DFT results

Crystal & Space group & Case & Functional & Remark & Calculated widest gap near the Fermi level [eV] & Calculated gap between filled and empty levels [eV] & observed \\
\hline
hexagonal Ga$_2$TeSe & P$\bar{6}$m2 & neutral missing Se atom ($\mathrm{V_{Se}}$), periodic cell with 32 atoms & HSE06+D3(BJ) & doubtful: the cell, or its vacuum, may be too small for this result & 0.558 & 0.558 & GaTe0.5Se0.5 (alloy, monoclinic, C2/m): band gap 1.8 eV (nanostructure, photoluminescence) \\